Computed values

Crystal, Symmetry, Case, Theory, Calculated smallest direct gap [eV], lab value
Mo₂S₂SeTe, "C2/m, No. 12", "freestanding sheet, 1L", TASK, 1.750, -
GeRhTe₃, "R-3, No. 148", "freestanding sheet, 1L", HSE06+D3, 1.573, -
HgMgTe₂(110) surface, "I-42d, No. 122", film thickness 6.8 Å, LDA, 1.528, -
ZnPbSeTe, "P3m1, No. 156", "freestanding sheet, 1L", LDA, 1.290, -
NaCNS(110) surface, "Pnma, No. 62", film thickness 9.6 Å, r2SCAN+D3(BJ), 4.016, -
Zn₃MgTe₄, "P3m1, No. 156", -, HSE06, 2.211, "Zn3MgTe4 (alloy, F-43m): band gap = 2.4 eV (UV-vis-NIR transmittance)"
AlCoCl₆, "C2, No. 5", -, evGW0@r2SCAN, 4.175, -
Hf2Zr3S7Se3, Cm, -, GW (G₀W₀@r2SCAN), 1.645, -